Compound; Space group; System; Theory; Remark; Atomic volume [Å3/atom]; experiment
cubic SrTiO3; Pm-3m; +2.4% biaxial strain in the (111) plane; rigid-ion Morse (force field); -; 12.5; unstrained SrTiO3 (Pm-3m): volume = 11.91 Å³/atom (diffraction)
monoclinic C4H8N2O4; C2/m; at 2 GPa; HSE06+D3; -; 8.6; C4H8N2O4 (C2/m) at ambient pressure: volume = 9.35 Å³/atom (diffraction)
monoclinic Cd4Cu2S5O; C2/m; at 10 GPa; MACE-MPA-0 (machine-learned potential); -; 16.5; -
rhombohedral Ba-La-Ir compound BaLa2Ir; R-3m; -; PET-OMat-S (machine-learned potential); -; 41.1; -
fcc Kr; Fm-3m; -; HSE06+D3; -; 55.6; -
orthorhombic GeS; Pnma; -; r²SCAN+rVV10; -; 21.1; volume = 20.48 Å³/atom (diffraction)
tetragonal ordered Si0.5Sn0.5; P4122; -; DFT-HSE06; -; 26.8; -
CaRhAs; P213; at 6 GPa; PET-OMAD-S (machine-learned potential); -; 19.9; -
alpha-As; -; -1.2% biaxial strain in the (0001) plane; PBEsol+D3(BJ); doubtful: it relaxed to a cell whose proportions differ from the given one's by over 8%; 19.6; unstrained As (R-3m): volume = 21.30 Å³/atom (4 K, diffraction)
rhombohedral Pt-Au-Sn compound Pt3AuSn8; R-3; -; DFT-PBEsol; -; 23.4; -
orthorhombic titanium tantalum niobium germanide Ti3Ta2NbGe4; Amm2; +1% biaxial strain in the (001) plane; DFT-PBEsol; -; 16.1; -
tetragonal lithium manganese chloride Li2MnCl4; I-4; spins parallel; BEEF-vdW; -; 24.7; -
La4Ni6Au2SiGe7; I-42m; -1% biaxial strain in the (001) plane; DFT-r2SCAN; -; 17.6; -
Ag12Sn3Sb; Fmm2; -; PET-MAD-S 1.6 (machine-learned potential); -; 19.0; -
monoclinic niobium tungsten platinum silicide Nb3WPt4Si4; Pm; -; PET-OMat-S (machine-learned potential); -; 15.2; -
monoclinic C4H6As10; P21/c; at 1 GPa; rVV10; -; 16.9; -
monoclinic magnesium mercury zinc sulfide Mg2HgZnS4; Cm; +3% biaxial strain in the (010) plane; DFT-r2SCAN; -; 23.3; -
orthorhombic TaSi3C4; Amm2; -; MACE-MPA-0 (machine-learned potential); -; 11.6; -
triclinic Al2Si4Se11; P-1; -; HSE06+D3; -; 28.1; -
orthorhombic Lu-Ni-In compound LuNiIn2; Cmcm; +2.4% biaxial strain in the (001) plane; DFT-PBEsol; -; 19.8; -
tetragonal Ti-Zn-Sn compound Ti6ZnSn; P4/mmm; -1% uniaxial strain along [001]; DFT-r2SCAN; -; 16.9; -
cubic Ti-V compound TiV15; Pm-3m; -; DFT-PBEsol; -; 13.2; -
IrMn7; Fm-3m; -; DFT-r2SCAN; doubtful: the cell isn't fully relaxed; 11.5; -
rhombohedral COTe; R3m; at 1 GPa; r²SCAN+D3(BJ); -; 24.4; -
hexagonal Mn3S2Se; P63mc; -; DFT-PBEsol; -; 22.4; -
orthorhombic Ta-Rh compound TaRh; Pmma; -; SOGGA; -; 15.3; -
monoclinic Pd-Pt compound Pd6Pt; C2/m; -; r²SCAN+rVV10; -; 14.7; -
tetragonal Yb-Mn-Pb compound YbMn2Pb2; I4/mmm; -; MS-B86bl; "not the ground state; doubtful: it relaxed to a cell whose proportions differ from the given one's by over 8%"; 25.3; -
tetragonal uranium gold arsenide UAuAs2; P4/nmm; -; DFT-PBEsol; -; 19.1; -
cubic barium tantalum oxide BaTaO3; Pm-3m; -; PBEsol+U; -; 13.5; -
rhombohedral molybdenum cobalt silicide MoCo3Si4; R3; +1.5% biaxial strain in the (10-10) plane; DFT-r2SCAN; -; 12.0; -
tetragonal rubidium oxide Rb2O; I41/amd; -; GAM; -; 30.2; Rb2O (Fm-3m): volume = 25.52 Å³/atom (diffraction)